Computed values

HfFeAs2 (Pnma), non-spin-polarized by r2SCAN+rVV10 → calculated density 9.76 g cm⁻³, cohesive energy of the solid 4.73 eV/atom, DOS(EF) 0.651 per eV per atom
AlMo3N5 (Cmcm) by DFT-r2SCAN → enthalpy of formation -0.75 eV/atom
YGe3N3 (P1) by DFT-r2SCAN → enthalpy of formation -0.55 eV/atom
BiSbCl8 (P2), (100) surface by r2SCAN+rVV10 → surface energy per unit area 0.09 J m-2
SrScO (P2/m) by DFT-r2SCAN → atomic volume 26.6 Å3/atom
Ni2CuSi2 (C2/c) by DFT-r2SCAN → calculated density 6.61 g cm⁻³, E_hull (compound itself excluded from the hull) 20 meV per atom, cohesive energy of the solid 4.87 eV/atom, DOS(EF) 0.36 per eV per atom
CsPt2In (C2/c) by DFT-r2SCAN → atomic volume 25.8 Å3/atom
AlNbN2 (P63/mmc) by DFT-r2SCAN → shear elastic modulus 239 GPa, E 570 GPa
ZnNbF6 (P-1) by DFT-r2SCAN → calculated density 4.13 g cm⁻³, E_hull (compound itself excluded from the hull) 20 meV per atom, cohesive energy of the solid 4.64 eV/atom
L10 VRh, (100) face by DFT-r2SCAN → surface energy per unit area 2.70 J m-2
Y2ScNi2Bi5 (Pm) by r2SCAN+rVV10 → atomic volume 25.6 Å3/atom
VMoO5 (Pmn21) by r2SCAN+rVV10 → calculated band gap 0.73 eV [lab value: VMoO5 (P4/n): band gap 1.6 eV (photoacoustic spectroscopy)]
Ba6Bi2O11 (P1) by DFT-r2SCAN → magnetization M 0.00 μB/atom
Sr5GeP2 (I-4) by DFT-r2SCAN → calculated density 3.60 g cm⁻³, E_hull (compound itself excluded from the hull) 67 meV per atom, cohesive energy of the solid 3.42 eV/atom, DOS(EF) 0.19 per eV per atom
brownmillerite-type Ca2MnFeO5 by r2SCAN+U → atomic volume 12.3 Å3/atom
Co4Pd6Pt4Be (I4/mmm) by DFT-r2SCAN → calculated density 13.62 g cm⁻³, E_hull (compound itself excluded from the hull) 42 meV per atom, cohesive energy of the solid 4.81 eV/atom